Simulation summary

[HISS] MgCd2ZnSe4 in P3m1, (11-20) surface, 4.2 Å film: calculated smallest direct gap = 3.709 eV
[PBEsol] HgTl2SnI4 in C2/m: calculated smallest direct gap = 1.291 eV
[LDA] GaSBr in Pmn21, #31: calculated smallest direct gap = 2.063 eV
[HSE06] BeGeSb2 in I-42d: calculated smallest direct gap = 0.950 eV, hole mass (harmonic mean over directions) = 0.153 m_e
[HSE06] CuBSSe in Cc, #9: calculated smallest direct gap = 2.372 eV
[HISS] SbS2 in C2/m, #12: calculated smallest direct gap = 2.519 eV
[HSE06] MgSiPAs, (010)-oriented slab, ~8 Å thick ({110} of the parent tetragonal lattice): calculated smallest direct gap = 1.585 eV
[HSE06] BaThSb2 in R-3m, #166, (11-20) surface, d_slab = 11.5 Å: calculated smallest direct gap = 0.358 eV
[r2SCAN+D4] BiSbSeTe2 in R-3m, sheet, 2 layers: calculated smallest direct gap = 0.717 eV
[HISS+SOC] LiScPdSn in F-43m, #216, (110) surface, d_slab = 9.1 Å (remark: doubtful: the gap is so narrow that the bands may be crossed or inverted): calculated smallest direct gap = 0.130 eV
[HSE06] HfGeO4 in P4/nbm: calculated smallest direct gap = 5.942 eV
[PBEsol] K4ZnSb2 in R-3m, #166, (11-20) surface, d_slab = 14.8 Å: calculated smallest direct gap = 0.573 eV
[r2SCAN+rVV10] Ta2Cr2O11 in R-3m, #166, freestanding sheet, 1 monolayer: calculated smallest direct gap = 2.255 eV
[HSE06] ordered Sc0.4In0.4Ga0.2N in Immm, #71, (010) surface, d_slab = 6.8 Å: calculated smallest direct gap = 1.735 eV
[SOGGA] Sr2ScO3F in P4/nmm, (100) surface, 8.0 Å film: calculated smallest direct gap = 3.429 eV
[PBEsol] Mg3Se2Te in Cc, #9, (010) surface, d_slab = 19.4 Å: calculated smallest direct gap = 2.371 eV
[HISS] ordered Hg0.75Zn0.25Te in R3m, #160, (11-20) surface, d_slab = 6.8 Å: calculated smallest direct gap = 1.847 eV
[r2SCAN] orthorhombic LaTaO4, (110) surface, d_slab = 7.6 Å: calculated smallest direct gap = 4.423 eV
[HSE06] Cs2MgI4 in I4/mmm, #139, (100) surface, d_slab = 11.6 Å: calculated smallest direct gap = 3.891 eV
[HSE06] Si3CSn2 in Cm, #8, (010) surface, d_slab = 3.8 Å: calculated smallest direct gap = 1.504 eV
[LDA] K2NiF4-type Ca2SiO4 in I4/mmm: calculated smallest direct gap = 4.981 eV
[r2SCAN+D3(BJ)-ATM] BaI2O6 in C2/c, #15: calculated smallest direct gap = 4.177 eV
[HSE06] CaTlTeI in R3m, #160: calculated smallest direct gap = 2.979 eV, hole mass (harmonic mean over directions) = 0.452 m_e
[PBEsol] YScCS in P63mc, #186, (11-20) surface, d_slab = 5.3 Å: calculated smallest direct gap = 0.309 eV
[HISS] Zr3Ti2S10 in C2/m, sheet, 1 layer: calculated smallest direct gap = 1.863 eV, hole mass (harmonic mean over directions) = 0.269 m_e
[HSE06] Cs2LiSb in Cmcm, #63: calculated smallest direct gap = 1.478 eV
[HISS] KCuO2, (100)-oriented slab, roughly 9 Å in thickness, outermost K sites occupied by Rb: calculated smallest direct gap = 3.697 eV
[HSE06] MgCd2SSe2 in Immm, #71, (010) surface, d_slab = 11.0 Å: calculated smallest direct gap = 1.809 eV
[HSE06] Ag2HgSiSeTe3 in Cm, #8, (010) surface, d_slab = 13.1 Å: calculated smallest direct gap = 1.590 eV
[HISS] NaGaAs in C2/m, #12, (001) surface, d_slab = 21.3 Å: calculated smallest direct gap = 1.355 eV
[HSEsol] WMoO6 in Pm, sheet, 2 layers: calculated smallest direct gap = 2.955 eV
[HSE06+D3] SnI2O6F2 in P21, #4, freestanding sheet, 2 layers thick: calculated smallest direct gap = 4.912 eV [experimental value: bulk SnI2O6F2 (P21): band gap 4.08 eV]